Simulation summary

Crystal; Symmetry; System; Method; Remark; Result; experiment
ordered Cd0.75Hg0.25Se0.25Te0.75; R3m, rhombohedral; -; PET-MAD-S 1.6 (machine-learned potential); without LO-TO splitting; ω_max(Γ) 168 cm^-1; -
Hf5Zr; P-6m2, hexagonal; -; DFT (PBEsol); -; "DOS within ~0.4 eV of E_F 0.891 states/eV per atom; mixing energy relative to Zr and Hf in the P6/mmm structure -11.23 meV per atom"; -
β-AuSe(010) surface; -; 7.5 Å film; r2SCAN meta-GGA; doubtful: it includes the strain energy of another functional's geometry; surface energy 0.85 J/m^2; -
VNiSi; F-43m, cubic; -; DFT (PBEsol); -; "DOS within ~0.2 eV of E_F 1.324 states/eV per atom; Fermi velocity averaged over the Fermi surface 1.450 10⁵ m/s; spin polarization P close to the Fermi level 77.56 %; maximum spin magnetic moment on a single atom 0.741 μB"; -
In2BP2As; I-4m2; (100) surface, 5.7 Å film; r2SCAN meta-GGA; -; DOS within ~0.2 eV of E_F 0.163 states/eV per atom; -
YTi2S4I; P4/mmm; (101) surface, 4.1 Å film; MACE-MPA-0 (machine-learned potential); -; surface energy 0.22 J/m^2; -
Hf2Ti2CN; Pm, monoclinic; vanadium-on-hafnium substitution (next to 2 C and 1 N), 12.5% V; DFT (PBEsol); -; DOS within ~0.4 eV of E_F 0.552 states/eV per atom; -
ordered Cd0.5Hg0.5Te(11-20) surface; P3m1, trigonal; 6.9 Å film; DFT-LDA; -; E_vac − E_CBM 4.15 eV; -
ordered Si0.625Ge0.375; P-43m, cubic; -; DFT (PBE); -; volume 21.7 Å3/atom; -
ordered GaSb0.8As0.2; I-4, tetragonal; -; PET-OMat-S+D3(BJ) (machine-learned potential); -; heat of formation -0.12 eV/atom; -
HfZr2Se6; R-3, rhombohedral; ultrathin sheet, 1 layer; PET-MAD-S 1.6+D3(BJ) (machine-learned potential); -; energy of cleavage 0.34 J/m^2; -
MgBi2O6; P4_2/mnm, tetragonal; -; r2SCAN0; -; calculated bandgap energy 2.09 eV; band gap 1.66 eV (trirutile, powder, UV-Vis diffuse reflectance)
2H-WSe2; P6_3/mmc, hexagonal; neutral antisite tungsten on the selenium sublattice, 24-atom cell, W-rich; MACE-MPA-0 (machine-learned potential); doubtful: it includes the strain energy of another functional's geometry; ΔE_f 3.83 eV; -
Sr4PdPb(100) surface; Pmn2_1, orthorhombic; 5.3 Å film; r2SCAN meta-GGA; -; DOS within ~0.2 eV of E_F 0.796 states/eV per atom; -
Pb3SSeTe; P3m1, trigonal; -; HSE06 hybrid DFT; -; calculated direct band gap 1.033 eV; -
Hf3C2N(001) surface; I4/mmm, tetragonal; 6.9 Å film; r2SCAN meta-GGA; -; DOS within ~0.2 eV of E_F 0.195 states/eV per atom; -